DFT results

Calculations on ZrSi2C3 (Imm2) with r²SCAN yield a volume of 12.1 Å³/atom.
With GFN1-xTB (tight binding), we obtain for In5Al2P4As3 (R3m) (biaxial ε∥ = +2.4%, (0001) plane) a volume of 25.7 Å³/atom.
With HSE06+D3, we obtain for PCl3 (P63) (at 0.5 GPa) a volume of 30.0 Å³/atom.
With MACE-MPA-0 (machine-learned potential), we obtain for BaBiPO6 (P312) a volume of 15.4 Å³/atom.
Calculations on β-HgS (+0.5% strain applied along the [001] axis) with r²SCAN yield a volume of 26.1 Å³/atom. As measured, unstrained HgS (F-43m) has a volume of 25.05 Å³/atom (diffraction).
With MACE-MPA-0 (machine-learned potential), we obtain for YCoSn2 (Cmcm) a volume of 20.8 Å³/atom.
With PBEsol, we obtain for RuSn2 (I4/mcm) (biaxial ε∥ = +2%, (110) plane) a volume of 19.7 Å³/atom. Experiment gives unstrained RuSn2 (I4/mcm) a volume of 19.37 Å³/atom (diffraction).
With HSE06, we obtain for Cd7S4TeSe2 (Cm) a volume of 27.7 Å³/atom.
Calculations on ScAuAg (I4mm) (-2% strain applied along the [110] axis) with LDA yield a volume of 17.2 Å³/atom.
Calculations on KBiIn2I5Cl (P1) with LDA (remark: doubtful: it relaxed to a cell whose proportions differ from the given one's by over 8%) yield a volume of 40.0 Å³/atom.
Calculations on ZnSnSb2 (P-4m2) with PET-OMat-S (machine-learned potential) yield a volume of 32.8 Å³/atom.
Calculations on Mg3N2 (P63/mmc) (-0.75% biaxial strain in the (0001) plane) with PBEsol yield a volume of 12.4 Å³/atom.
Calculations on Si-III (under 6 GPa) with rSCAN yield a volume of 17.3 Å³/atom. Experimentally, Si (Ia-3) at ambient pressure has a volume of 18.26 Å³/atom (diffraction).
With r²SCAN, we obtain for Al3GaN4 (Cm) a volume of 10.6 Å³/atom.
Calculations on RuCuBi2O6 (R3) with PET-OMat-S (machine-learned potential) (remark: not the ground state) yield a volume of 14.0 Å³/atom.
Calculations on Cu2ZnSiS2Se2 (Fmm2) (under 4 GPa) with SevenNet-l3i5 (machine-learned potential) yield a volume of 19.0 Å³/atom.
Calculations on Cs2Li3H5 (C2/m) with r²SCAN yield a volume of 17.2 Å³/atom.
With r²SCAN, we obtain for ZnPbF6 (R-3) (+2% strain applied along the [1-100] axis) a volume of 14.0 Å³/atom. Experimentally, unstrained ZnPbF6 (R-3) has a volume of 13.86 Å³/atom (diffraction).
With PET-OMat-S (machine-learned potential), we obtain for InAl3N3P (Amm2) a volume of 14.0 Å³/atom.
With PBEsol0, we obtain for Pb6S5Se (C2/m) a volume of 26.1 Å³/atom.
With r²SCAN, we obtain for rhombohedral double perovskite Ba2BiTaO6 a volume of 15.8 Å³/atom.
With r²SCAN, we obtain for YCo2Ge2 (I4/mmm) (biaxial ε∥ = -1.5%, (001) plane) a volume of 15.3 Å³/atom.
With PBEsol, we obtain for Ga7P2As4Sb (R3m) a volume of 22.7 Å³/atom.
With LDA, we obtain for TiVMoCo (F-43m) a volume of 12.9 Å³/atom.
Calculations on TaMoIrPt (Pmmm) with MS-PBEl yield a volume of 15.2 Å³/atom.
With MACE-MPA-0 (machine-learned potential), we obtain for HfCo2In (Immm) a volume of 15.1 Å³/atom.
With r²SCAN, we obtain for CuHg2InS4 (Cm) a volume of 23.5 Å³/atom.
Calculations on Ga3As3Te4Se2 (P-1) with HSE06 yield a volume of 24.8 Å³/atom.
With HSE06+D3(BJ), we obtain for TiS3 (Cmcm) (biaxial ε∥ = -0.75%, (010) plane) a volume of 17.3 Å³/atom. Measurements on unstrained TiS3 (P21/m) find a volume of 18.12 Å³/atom (293 K, diffraction).
With HSE06+D3, we obtain for HfPtS4 (P-3m1) (biaxial ε∥ = +2%, (0001) plane) a volume of 21.2 Å³/atom.
With HSE06, we obtain for InCl (Cmcm) a volume of 31.2 Å³/atom. Experimentally, InCl (P213) has a volume of 29.56 Å³/atom (diffraction).
With r²SCAN, we obtain for BaSrBiF (P4/nmm) a volume of 33.1 Å³/atom.